{"formula": "MnS2", "sg": "P-1, No. 2", "xc": "PBE+D3(BJ)", "remark": "without LO-TO splitting", "ω_max(Γ) [1/cm]": 507, "measured": "MnS2 (pyrite, Pa-3): highest zone-centre phonon 480 cm⁻¹ (powder, Raman scattering in diamond anvil cell)"}
{"formula": "ordered NaO3I0.5Br0.5", "sg": "P21, No. 4", "xc": "DFT-PBEsol", "remark": "doubtful", "formation energy from the elements [eV/atom]": -0.9}
{"formula": "ZnO", "sg": "Imm2, No. 44", "case": "oxygen-site nitrogen, under -4.5% of biaxial strain in the (110) plane, 25% N", "xc": "DFT-PBEsol", "remark": "doubtful", "net spin magnetisation per cell [μB]": 0.221, "largest single-site spin moment (m_max) [μB]": 0.078}
{"formula": "ZnSe", "case": "(110) thin film, about 8 Å thick, with Te for the outermost Se", "xc": "PBEsol+D3(BJ)", "electron affinity [eV]": 3.4}
{"formula": "(11-20) hexagonal-diamond Ge surface", "sg": "P63/mmc, No. 194", "case": "4.0 Å film, hydrogen-capped", "xc": "DFT-PBEsol", "computed band gap [eV]": 2.7}
{"formula": "(100) D022 TaPd3 surface", "sg": "I4/mmm, No. 139", "case": "5.9 Å film", "xc": "DFT-PBE", "average nearest-neighbor distance ⟨dNN⟩ [Å]": 2.699, "slab thickness d between the centres of the outermost atoms [Å]": 4.020, "minimum nearest-neighbour distance [Å]": 2.665}
{"formula": "ScTaO4", "sg": "Pc, No. 7", "xc": "hybrid DFT (HSE06)", "computed band gap [eV]": 4.5}
{"formula": "(001) B1 HfN surface", "case": "20.4 Å film", "xc": "DFT-PBE", "vacuum work function [eV]": 2.3, "measured": "HfN (Fm-3m): work function 3.7 eV"}
{"formula": "(100) Nb2W3Mo2 surface", "sg": "C2/m, No. 12", "case": "14.8 Å film", "xc": "DFT (r2SCAN)", "computed band gap [eV]": 0.0}
{"formula": "CoPdGe2", "sg": "P21, No. 4", "xc": "MACE-MPA-0 (machine-learned potential)", "volume [Å³/atom]": 14}
{"formula": "WMo2Si6", "sg": "C222, No. 21", "case": "neutral vacancy on the molybdenum sublattice, 36-atom cell, from the pure elements", "xc": "DFT (LDA)", "E_form [eV]": 3.1}
{"formula": "Ta2O5", "sg": "Cmmm, No. 65", "case": "neutral vacancy on the oxygen sublattice (site 2 of 3), 28-atom cell", "xc": "DFT-PBE", "computed max. energy gap near EF [eV]": 1.557, "computed occupied-unoccupied gap [eV]": 0.634, "measured": "undoped Ta2O5 (phase not stated): band gap 3.9 eV"}